According to rev-vdW-DF2, La3In2 in Immm has a mean atomic volume of 32.7 Å³/atom. According to r²SCAN, tetragonal Mg2O3Zn in I4/mmm, no. 139 (P = 8 GPa) has a volume strain εV of -4.019 %. According to MACE-MPA-0 (machine-learned potential), Ca2Cu2PAs in P-6m2 (remark: without LO-TO splitting) has a top zone-centre optical mode of 249 cm-1. According to HSEsol, Heusler Co2FeSi ([001] axis strained uniaxially by -1.2%) has a magnetization M of 1.50 μB/atom. As measured, unstrained Co2FeSi (L2_1 Heusler, Fm-3m) has a saturation moment per atom of 1.492 μB (5 K, SQUID magnetometry). At the PBE0+SOC level, half-Heusler GeIrNb in F-43m, no. 216 shows a softest optical mode frequency at q = 0 (negative if unstable) of 208.5 cm-1. According to r²SCAN+rVV10, rhombohedral ordered Sn0.4Ge0.6Se0.2Te0.8 in R3m, no. 160 has a formation enthalpy of -0.16 eV/atom. At the HSEsol level, Sr2Au3Ge in R-3m shows a C33 of 104.5 GPa, a C44 of 22.42 GPa, a Poisson's ratio (Hill) of 0.345, a polycrystalline longitudinal sound velocity of 3.213 km s⁻¹, a polycrystalline shear wave velocity of 1.565 km s⁻¹ and a θD from the mean sound velocity of 186.7 K. According to LDA, rhombohedral As2IrLiO6 in R3, no. 146 (remark: doubtful: it relaxed to a cell whose proportions differ from the given one's by over 8%) has a formation enthalpy of -1.47 eV/atom. According to GGA-PBEsol, L21 Ag2InLa has a mean atomic volume of 22.4 Å³/atom. Experimentally, it has a volume of 22.90 Å³/atom (diffraction). According to r²SCAN, orthorhombic HfO8Si2Sn in Cmmm, no. 65 has a density ρ of 6.661 g/cm^3, a mean NN distance of 1.837 Å, an a-axis length of 6.312 Å, a cell parameter along the b axis of 6.467 Å, a c lattice constant of 5.879 Å and a mean Hf-site bond distance (CN = 6) of 2.050 Å. According to HSE, BeZn2OTe2 in P63mc has a mean atomic volume of 21.2 Å³/atom. According to r²SCAN, tetragonal GaMg6Sn in P4/mmm, no. 123 has a phonon contribution to the basal-plane electrical resistivity at 300 K of 8.587 micro-ohm cm, a ρph(300 K) along c of 9.052 micro-ohm cm, an electron-phonon coupling constant λ of 0.419 and a 300 K electron mean free path of 13.12 nm. According to r²SCAN-L, cubic MgO4Ti2 in Fd-3m, no. 227 ([001] axis strained uniaxially by +1%) has a mean atomic volume of 10.8 Å³/atom. According to rSCAN, tetragonal Al2Se2Te in I41md, no. 109 has a mean atomic volume of 28.8 Å³/atom. According to r²SCAN, tetragonal Co2NbSb2V in P-4m2, no. 115 has a magnetization M of 0.33 μB/atom. At the SevenNet-l3i5+D3(BJ) (machine-learned potential) level, orthorhombic ordered HfSi0.5Ge0.5O4 in C222, no. 21 shows a softest optical mode frequency at q = 0 (negative if unstable) of 70.09 cm-1.